Simulation summary

GFN1-xTB (tight binding) gives fcc Ir (Fm-3m) (+3% biaxial strain in the (110) plane) an E_strain of 34.54 meV/atom and an average of the two in-plane principal stresses (tension taken as positive) of 10.74 GPa.
r²SCAN-L gives HfRuRhIn (P-43m) (remark: doubtful: it includes the strain energy of another functional's geometry) a formation energy from the elements of -0.69 eV/atom.
r²SCAN predicts that intermetallic RhIn₃ (P4₂/mnm) (+1.5% equibiaxial strain in (110)) has a length of lattice vector a of 7.055 angstrom, a lattice parameter c of 7.295 angstrom, a ρ of 8.185 g cm⁻³, a mean nearest-neighbour distance of 2.672 angstrom, a minimum first-shell coordination distance d_min of In of 2.639 angstrom and a longest In–X distance (X = first-shell neighbor) of 2.805 angstrom. As measured, unstrained RhIn3 (P42/mnm) has a = 6.983, c = 7.111 Å (single crystal, single-crystal XRD).
SCAN+rVV10 predicts that Zr₂N₂Te (P6₃/mmc) has a computed E_gap of 0.00 eV.
rev-vdW-DF2 gives COTe (R3m) a volume of 27.1 Å³/atom.
MACE-MPA-0 (machine-learned potential) predicts that intermetallic MnFe₂Pd₂Ni₇ (Pmm2) (+3% equibiaxial strain in (001), other strain components zero) has an E_strain of 24.37 meV/atom and an average of the two in-plane principal stresses (tension taken as positive) of 9.880 GPa.
r²SCAN gives hexagonal diamond Si (P6₃/mmc) (-3.6% equibiaxial strain in (112̄0), other strain components zero) a mean nearest-neighbour distance of 2.289 angstrom, a minimum first-shell coordination distance d_min of Si of 2.289 angstrom and a longest Si–X distance (X = first-shell neighbor) of 2.307 angstrom.
SevenNet-0 (machine-learned potential) predicts that SrGeF₆ (R3̄) has an incompressibility of 9 GPa.
r²SCAN gives Ni3AuSn2 (P3m1) a formation energy from the elements of -0.10 eV/atom.
GGA-PBEsol predicts that L12 Fe3Ga (Pm-3m) (-1.5% uniaxial strain along [111]) has a length of lattice vector a of 3.588 angstrom, a ρ of 8.529 g cm⁻³, a mean nearest-neighbour distance of 2.522 angstrom, a minimum first-shell coordination distance d_min of Ga of 2.522 angstrom, a longest Ga–X distance (X = first-shell neighbor) of 2.553 angstrom and an average transverse strain of 0.330 %. Experiment gives unstrained Fe3Ga (Pm-3m) a = 3.701 Å (diffraction).
r²SCAN predicts that intermetallic Ta₃Pd (Cmmm) (under an applied pressure of 4 GPa) has a longest Ta–X distance (X = first-shell neighbor) of 3.447 angstrom and a relative volume change of -1.844 %.
EAM (force field) gives intermetallic WTiCo₈Al₂ (P3m1) an elastic stiffness constant C44 of 40.70 GPa, a Voigt-Reuss-Hill Poisson ratio ν_VRH of 0.342, a longitudinal sound velocity v_l (polycrystalline) of 5.318 km s⁻¹, a polycrystalline shear wave velocity of 2.607 km s⁻¹ and a Debye temperature from elastic constants of 369.3 K.